Calculated properties

ThHf$_2$O$_6$ [C2/c], (31$\bar{1}$) facet; r²SCAN (remark: about 0.9 eV less on a face of like energy); semi-local DFT electron affinity (EA): 2.00 eV; semi-local DFT ionization potential (IP): 7.10 eV
davemaoite (monocalcium silicate) [Pm$\bar{3}$m], (211) facet; r²SCAN (remark: about 1.7 eV less on a face of like energy); semi-local DFT electron affinity (EA): 1.94 eV; semi-local DFT ionization potential (IP): 6.83 eV
diarsenic pentaselenide (As$_2$Se$_5$) [Fdd2], (131) facet; r2SCAN+rVV10 (remark: from the mean of two faces 0.6 eV apart); semi-local DFT electron affinity (EA): 3.69 eV; semi-local DFT ionization potential (IP): 5.50 eV
Li6Cd2ZnSi3Se12 [Pc], (010) surface; r2SCAN+rVV10; semi-local DFT electron affinity (EA): 3.20 eV; semi-local DFT ionization potential (IP): 6.24 eV
Zr$_2$VW$_2$ReO$_{16}$ [P$\bar{1}$], (001) facet; r2SCAN+rVV10; semi-local DFT electron affinity (EA): 5.67 eV; semi-local DFT ionization potential (IP): 8.35 eV
CsLa$_2$PS$_2$ [R$\bar{3}$m], (0001) facet; r2SCAN+rVV10; semi-local DFT electron affinity (EA): 0.41 eV; semi-local DFT ionization potential (IP): 1.38 eV
tantalum(V) oxide (Ta$_2$O$_5$) [C2], (100) facet; r2SCAN+rVV10 (remark: the crystal distorts in a learned potential); semi-local DFT electron affinity (EA): 7.11 eV; semi-local DFT ionization potential (IP): 9.91 eV; vs measured: Ta2O5 (phase not stated): electron affinity = 3.2 eV
Mg2CdO3 [P-3m1], (10-12) surface; r2SCAN+rVV10; semi-local DFT electron affinity (EA): 2.50 eV; semi-local DFT ionization potential (IP): 5.25 eV
CaSnO3 [Pnma], (010) surface; r2SCAN+rVV10 (remark: from the mean of two faces 1.5 eV apart; about 1.4 eV more on a face of like energy); semi-local DFT electron affinity (EA): 2.69 eV; semi-local DFT ionization potential (IP): 6.00 eV; vs measured: CaSnO3 (Pnma): ionisation energy = 8.305 eV (film, 12 nm, in situ UPS)
SrGe$_4$O$_9$ [P321], (10$\bar{1}$0) facet; r²SCAN (remark: a learned potential puts a cut that couldn't be used 0.25 J/m² lower); semi-local DFT electron affinity (EA): 4.27 eV; semi-local DFT ionization potential (IP): 8.33 eV
ordered ZnGe$_{0.5}$Si$_{0.5}$As$_2$ [I$\bar{4}$], (110) facet; r2SCAN+rVV10; semi-local DFT electron affinity (EA): 4.15 eV; semi-local DFT ionization potential (IP): 5.16 eV
Zn$_2$NiRe$_2$TeO$_{14}$ [P$\bar{3}$], (0001) facet; r2SCAN+rVV10; semi-local DFT electron affinity (EA): 7.73 eV; semi-local DFT ionization potential (IP): 9.28 eV
Ca$_4$Ta$_2$O$_9$ [P$\bar{3}$c1], (0001) facet; r²SCAN; semi-local DFT electron affinity (EA): -1.18 eV; semi-local DFT ionization potential (IP): 3.90 eV
K2Ba3Hf2O5ClF5 [P4mm], (100) surface; r2SCAN+rVV10 (remark: from the mean of two faces 0.6 eV apart; a learned potential puts a cut that couldn't be used 0.48 J/m² lower); semi-local DFT electron affinity (EA): 1.03 eV; semi-local DFT ionization potential (IP): 4.74 eV
Ho$_3$PON$_4$ [I4/mcm], (101) facet; r2SCAN+rVV10 (remark: 4f levels left out); semi-local DFT electron affinity (EA): 2.78 eV; semi-local DFT ionization potential (IP): 4.81 eV
GaTi2VO8 [P2/c], (010) surface; r2SCAN+rVV10; semi-local DFT electron affinity (EA): 5.99 eV; semi-local DFT ionization potential (IP): 8.19 eV
ZnGa$_3$ON$_3$ [P1], (010) facet; r2SCAN+rVV10; semi-local DFT electron affinity (EA): 4.07 eV; semi-local DFT ionization potential (IP): 5.74 eV
Ca$_2$HfO$_4$ [P$\bar{6}$2m], (10$\bar{1}$0) facet; r²SCAN; semi-local DFT electron affinity (EA): 2.49 eV; semi-local DFT ionization potential (IP): 6.13 eV
ordered Sn$_{0.5}$Ge$_{0.5}$OF$_2$ [P2$_1$/c], (010) facet; r2SCAN+rVV10; semi-local DFT electron affinity (EA): 7.35 eV; semi-local DFT ionization potential (IP): 10.19 eV
CsSi$_3$BP$_4$ [Pbcm], (010) facet; r2SCAN+rVV10; semi-local DFT electron affinity (EA): 0.14 eV; semi-local DFT ionization potential (IP): 1.59 eV
ThI2Br2 [C2/m], (001) surface; r2SCAN+rVV10; semi-local DFT electron affinity (EA): 3.88 eV; semi-local DFT ionization potential (IP): 6.87 eV
Cu$_2$SiSe$_3$ [Cc], (010) facet; r2SCAN+rVV10; semi-local DFT electron affinity (EA): 4.32 eV; semi-local DFT ionization potential (IP): 5.03 eV
scandium sesquiselenide (Sc$_2$Se$_3$) [Fddd], (001) facet; r2SCAN+rVV10; semi-local DFT electron affinity (EA): 4.34 eV; semi-local DFT ionization potential (IP): 5.23 eV
Rb$_3$Rh$_2$I$_9$ [R3m], (0001) facet; r2SCAN+rVV10; semi-local DFT electron affinity (EA): 4.50 eV; semi-local DFT ionization potential (IP): 5.61 eV